Computed values

crystal & space group & case & method & remark & calculated bandgap [eV] & lab value \\
\hline
ordered CsAl$_{0.5}$In$_{0.5}$C$_{2}$O$_{6}$ & P-1, triclinic & - & DD-r2SCANH & - & 8.02 & - \\
ordered W$_{0.25}$Mo$_{0.75}$N & C2/m, monoclinic & - & DFT-PBEsol & - & 0.00 & - \\
ordered In$_{0.75}$Ga$_{0.25}$P$_{0.25}$As$_{0.75}$ & P3m1, trigonal & - & PBE0 & - & 1.19 & - \\
PbGe2Br6 & C2/m & - & vdW-DF-cx & doubtful: the cells may differ in a second way, such as a distortion that only some of them made, so their differences needn't come from the stated change & 3.14 & - \\
WC-type NbN & P-6m2 & at 1.5 GPa & DFT-HSE06 & - & 0.00 & NbN (Fm-3m) at ambient pressure: band gap 0 eV (a metal, no gap) \\
CrNbMo$_{2}$W$_{2}$C$_{6}$ & Cm, monoclinic & (001) biaxial strain, ε = -2.4% & HISS & - & 0.00 & - \\
CdTe & - & [001]–[110] shear strain: +3% & B3LYP & - & 1.69 & unstrained CdTe (zinc blende, F-43m): band gap 1.5 eV \\
SnCs$_{2}$Cl$_{5}$Br & I4mm, tetragonal & lattice fixed to that of Cs$_{2}$GeCl$_{5}$Br & mBEEF & - & 2.90 & - \\
TiPtAu7 & Imm2 & - & r2SCAN+SOC & - & 0.00 & - \\
ordered PbMg$_{0.5}$Zn$_{0.5}$Se$_{2}$ & Pm, monoclinic & - & GLLB-SC & - & 2.63 & - \\
SrLu2HfO6 & R-3 & -1% biaxial strain in the (0001) plane & DFT-r2SCAN & - & 4.65 & - \\
RuCo2Ni2Si10 & R3m & - & HISS & - & 0.00 & - \\
GaInO$_{3}$ & Cmc2$_{1}$, orthorhombic & (010) biaxial strain, ε = -1% & HSE06+D3 & - & 3.56 & unstrained GaInO3 (β-Ga2O3 type, C2/m): band gap 3.3 eV (approximate) \\
Cu$_{2}$Ge$_{3}$ & P6$_{3}$/mmc, hexagonal & lattice fixed to that of Au$_{2}$Ge$_{3}$ & DFT-PBEsol & - & 0.00 & - \\
ordered In$_{0.5}$Al$_{0.5}$P$_{0.5}$As$_{0.5}$ & Pmm2, orthorhombic & - & DFT-HSE06 & - & 1.87 & - \\
HfBa$_{2}$Se$_{4}$ & I4/mmm, tetragonal & - & DFT-HSE06 & - & 1.19 & - \\
In3AlO & Pm-3m & - & DFT-HSE06 & - & 0.00 & - \\
Au4MnGa & Cmmm & - & HSE12 & - & 0.00 & - \\
PtCo$_{4}$Fe$_{5}$ & P4/mmm, tetragonal & - & DFT-PBEsol & - & 0.00 & - \\
Tl$_{2}$TeCl$_{4}$Br$_{2}$ & I4/mmm, tetragonal & - & DFT-PBEsol & - & 2.01 & - \\
In3N2As & I-4m2 & - & DFT-HSE06 & - & 0.00 & - \\
Mn$_{2}$O$_{3}$ & R-3, rhombohedral & (0001) biaxial strain, ε = -2% & DFT-HSE06 & - & 0.19 & unstrained Mn2O3 (ζ, perovskite, P-1): band gap 0.45 eV (direct) \\
HfSrTeO$_{6}$ & P312, trigonal & - & DFT-PBEsol & - & 2.73 & - \\
PbInSb & P6$_{3}$mc, hexagonal & (0001) biaxial strain, ε = +3% & AM05 & - & 0.00 & - \\